Crystal  Symmetry  Case  lab value  Functional  Remark  Result
B2 Cd1 I8  #164  -  -  HSE06@PBE  -  calculated minimum direct band gap 1.321 eV
HgCl2  -  sheet  -  DFT-PBEsol  -  mean distance to the closest neighbouring atom 2.512 angstrom; thickness t measured between outermost atomic centres 3.080 angstrom; lattice parameter a 3.971 angstrom; avg. NN distance at the Cl site (2 neighbors) 2.512 angstrom
Ga4 In1 P5  #44  +4.5% uniaxial strain along [100], other dimensions held  -  PBE0@PBE  -  calculated minimum direct band gap 2.140 eV
MgCdZnO3  P3m1  +1.5% uniaxial strain along [0001]  -  PBE+D3  -  lowest zone-centre optic mode frequency (negative when imaginary) 41.49 cm⁻¹
O7 Te1 Zn4  #216  -  -  SevenNet-l3i5 (machine-learned potential)  -  lowest zone-centre optic mode frequency (negative when imaginary) 40.53 cm⁻¹
Ag1 Pd1  #187  -  -  DFT (LDA)  -  cell volume per atom 15.0 Å^3/atom
La3 O6 Y1  #156  +1% biaxial strain in the (0001) plane  -  DFT-PBE  -  out-of-plane strain normal to (0001) -1.142 %
Mo1 W2 Zr1  #10  at 10 GPa  -  DFT (LDA)  -  density of states N(E) averaged over approximately EF ± 0.2 eV 0.710 states/eV per atom; mean carrier speed at the Fermi energy 5.412 10⁵ m/s
Cs1 Ge1 H6 Na1  #216  -  -  DFT-PBEsol  -  average electron effective mass 0.39 m_0
rock-salt ZrN  Fm-3m  -  volume = 11.99 Å³/atom (diffraction)  DFT-PBE  -  cell volume per atom 12.2 Å^3/atom
tungsten trisulfide (WS₃)  #129  -  -  PET-OMAD-S (machine-learned potential)  doubtful: it relaxed to a cell whose proportions differ from the given one's by over 8%  C44 0.39 GPa; polycrystalline Poisson's ratio ν (Hill average) 0.289
Cu1 Zn1  #166  -  Cu1 Zn1 (zhanghengite, Pm-3m): density = 8.32 g/cm³ (calculated from X-ray cell)  DFT-PBEsol  -  lattice parameter a 2.620 angstrom; unit-cell parameter c 12.47 angstrom; ρ 8.665 g/cm^3; mean distance to the closest neighbouring atom 2.571 angstrom; minimum distance from Zn to its nearest neighbors 2.571 angstrom; maximum distance from Zn to its first-shell neighbors 2.620 angstrom